Simulation summary

Compound & Space group & System & expt. & Theory & Remark & Result \\
\hline
rhombohedral MoN3W2 & R3 & +0.8% biaxial strain parallel to (0001) & - & PBEsol & - & out-of-plane strain ε⊥ for the (0001) orientation -0.620 % \\
WSe3 & P4/nmm & - & - & PET-OMAD-S (machine-learned potential) & - & single-crystal elastic constant C11 68.71 GPa; single-crystal elastic constant C12 56.43 GPa; single-crystal elastic constant C13 11.54 GPa; single-crystal elastic constant C33 12.81 GPa; single-crystal elastic constant C44 -2.11 GPa \\
TlHF2 & P4/mmm & - & - & PBE & - & electronic density of states near the Fermi level (within about 0.2 eV) 0.090 states/eV per atom \\
h-BN & P63/mmc & - & band gap = 6.0 eV (hexagonal (α-BN), approximate) & PBE0 & - & calculated energy band gap 5.57 eV \\
Pb2HfSnO6 & Pmm2 & +1% biaxial strain in the (010) plane & - & HSE06@PBE & - & calculated lowest direct band-gap energy E_dir 3.920 eV \\
3C-CSi & - & - & band gap = 2.3 eV & PBEsol0 & - & calculated energy band gap 3.03 eV \\
SnSi5C4Ge2 & Pmm2 & - & - & AM05 & - & electronic density of states near the Fermi level (within about 0.4 eV) 0.156 states/eV per atom \\
monoclinic MnTe2Zn & Cm & - & - & HSE06 & - & highest spin magnetic moment among all atomic sites 4.395 Bohr magnetons \\
tetragonal GeHf2O8Si & I-4 & - & - & PBEsol & - & electron effective mass m* 1.22 m_0 \\
trigonal Al2B2N3Sb & P3m1 & - & - & PET-OMat-S (machine-learned potential) & - & lowest optical-branch frequency at the BZ center (negative for an imaginary mode) 38.16 1/cm \\
cubic CdGa4O8Zn & F-43m & -4.5% biaxial strain parallel to (001) & - & GFN1-xTB (tight binding) & - & strain energy 15.40 meV atom⁻¹; mean in-plane stress σ∥ (positive = tensile) -4.976 GPa \\
lonsdaleite Ge & - & +1.2% biaxial strain parallel to (0001) & - & LAK & - & strain energy 3.561 meV atom⁻¹; mean in-plane stress σ∥ (positive = tensile) 1.882 GPa \\
orthorhombic MgO4SiZn & I212121 & - & - & PBEsol+D3 & - & hole conductivity effective mass (directional harmonic mean) 3.175 m_0 \\
3R-MoSSe & R3m & -1% uniaxial strain along [11-20] & - & MACE-MPA-0+D3(BJ) (machine-learned potential) & - & strain energy 1.388 meV atom⁻¹; uniaxial stress (+ tensile, − compressive) -2.396 GPa \\
CrNi15Al4 & P4/mmm & - & - & PBE & - & total magnetic moment per atom 0.05 μB per atom \\
zinc-blende GeSi & - & - & - & PW91 & - & cell volume per atom 22.4 A^3/atom \\
orthorhombic GeNbSiTi & Pmmm & ε_[001] = +2%, uniaxial & - & PBE & - & electronic density of states near the Fermi level (within about 0.2 eV) 0.559 states/eV per atom \\
marcasite FeS2 & Pnnm & ε_[001] = +1.6%, uniaxial & FeS2 (marcasite, Pnnm): a = 4.447, b = 5.429, c = 3.385 Å (single crystal, 160 K, Pnnm setting, single-crystal X-ray diffraction, on the paper's own axes); unstrained FeS2 (marcasite, Pnnm): density = 4.9 g/cm³ (mineral specific gravity) & PBE & - & a 4.412 Å; cell parameter along the b axis 5.404 Å; lattice constant c 3.444 Å; calculated density 4.851 g/cm3; average distance from each atom to its closest neighbor 2.226 Å; smallest first-neighbour distance of sulfur 2.226 Å \\
hexagonal Ru3Si2Y & P6/mmm & -1.5% biaxial strain parallel to (11-20) & - & revTPSS & - & electronic density of states near the Fermi level (within about 0.2 eV) 0.860 states/eV per atom \\
LaFe3Si2 & P6/mmm & - & - & PBEsol & - & enthalpy of formation -0.48 eV atom⁻¹ \\
rhombohedral MnO3Zr & R3c & -2% biaxial strain parallel to (0001) & - & r²SCAN & - & highest spin magnetic moment among all atomic sites 4.440 Bohr magnetons \\
orthorhombic Cl2F2Ti & Cmmm & +0.5% biaxial strain parallel to (010) & - & r²SCAN+D3(BJ) & doubtful & hole conductivity effective mass (directional harmonic mean) 1.537 m_0 \\
orthorhombic Ge2Si & Pnnm & - & - & r²SCAN & doubtful: it includes the strain energy of another functional's geometry & enthalpy of formation 0.41 eV atom⁻¹ \\
ZrAl & P4/mmm & - & - & r²SCAN & - & cell volume per atom 19.2 A^3/atom \\